Calculated properties

| Compound | Symmetry | Functional | Remark | Bulk/shear modulus ratio | vl [km s⁻¹] | Sound velocity vT (shear mode) [km s⁻¹] | Average sound speed v_avg [km s⁻¹] | θD [K] | Minimum phonon thermal conductivity [W/mK] | experiment |
|---|---|---|---|---|---|---|---|---|---|---|
| Ni5SiSb | P4/mmm, tetragonal | DFT-r2SCAN | metallic, and in good metals electrons carry most of the heat | 2.57 | 5.70 | 2.88 | 3.23 | 414 | 1.2 | - |
| lanthanum cobalt silicide LaCoSi | P21/c, monoclinic | DFT-r2SCAN | metallic, and in good metals electrons carry most of the heat | 2.55 | 4.27 | 2.17 | 2.43 | 268 | 0.66 | - |
| potassium lithium gallium oxide K2Li3GaO4 | P21/c, monoclinic | DFT-r2SCAN | - | 1.63 | 6.07 | 3.53 | 3.91 | 506 | 1.4 | - |
| Zn7V3O12(SO4)(OH)3 | P63mc, hexagonal | DFT-r2SCAN | - | 3.21 | 5.78 | 2.71 | 3.05 | 408 | 1.3 | - |
| intermetallic LaPdGa | P-62m, hexagonal | DFT-r2SCAN | metallic, and in good metals electrons carry most of the heat | 2.71 | 3.94 | 1.96 | 2.20 | 235 | 0.56 | - |
| aluminum vanadium oxide AlVO4 | Cmcm, orthorhombic | DFT-r2SCAN | - | 1.61 | 7.81 | 4.55 | 5.05 | 681 | 1.9 | - |
| tin selenide SnSe2 | Fd-3m, cubic | r²SCAN+rVV10 | - | 1.59 | 3.57 | 2.09 | 2.32 | 231 | 0.48 | SnSe2 (1T, CdI2-type, P-3m1): Debye temperature = 180 K (powder, calorimetric, low-temperature heat capacity) |
| Ga | Cmcm, orthorhombic | DFT-r2SCAN | metallic, and in good metals electrons carry most of the heat | 3.12 | 3.73 | 1.77 | 1.99 | 225 | 0.58 | Ga (Cmce): mean speed of sound = 2.965 km/s (single crystal, 4.2 K); Ga (orthorhombic, Cmce): Debye temperature = 325 K |
| barium nickel tin oxide BaNi2Sn2O7 | I4/mmm, tetragonal | r²SCAN+U | - | 1.78 | 6.50 | 3.68 | 4.10 | 530 | 1.5 | - |
| rubidium tantalum sulfide Rb3TaS4 | Pnma, orthorhombic | r²SCAN+rVV10 | - | 2.28 | 2.93 | 1.54 | 1.72 | 162 | 0.34 | - |
| potassium sodium aluminum arsenide K2NaAlAs2 | Ibam, orthorhombic | r²SCAN+rVV10 | - | 1.60 | 4.13 | 2.41 | 2.68 | 267 | 0.56 | - |
| intermetallic HfPd5Pt6 | P2/m, monoclinic | DFT-r2SCAN | metallic, and in good metals electrons carry most of the heat | 3.21 | 4.34 | 2.04 | 2.30 | 275 | 0.76 | - |
| titanium niobium molybdenum boride Ti3Nb2MoB4 | Amm2, orthorhombic | DFT-r2SCAN | metallic, and in good metals electrons carry most of the heat | 1.35 | 8.29 | 5.06 | 5.58 | 729 | 2.0 | - |
| CsMgH3 | Pmmn | DFT-r2SCAN | - | 1.28 | 3.73 | 2.31 | 2.55 | 293 | 0.69 | - |
| dysprosium rhodium carbide Dy8Rh5C12 | C2/m, monoclinic | DFT-r2SCAN | metallic, and in good metals electrons carry most of the heat | 1.91 | 4.81 | 2.67 | 2.97 | 363 | 0.95 | - |
| intermetallic Gd2Ni2In | Cmmm, orthorhombic | DFT-r2SCAN | metallic, and in good metals electrons carry most of the heat | 2.18 | 3.85 | 2.05 | 2.29 | 249 | 0.59 | - |